Benchmark for C5H5NOS (Pna21)

Volume: measured: 11.30 Å³/atom (294 K, diffraction) | calculated: r2SCAN+rVV10 10.22 Å³/atom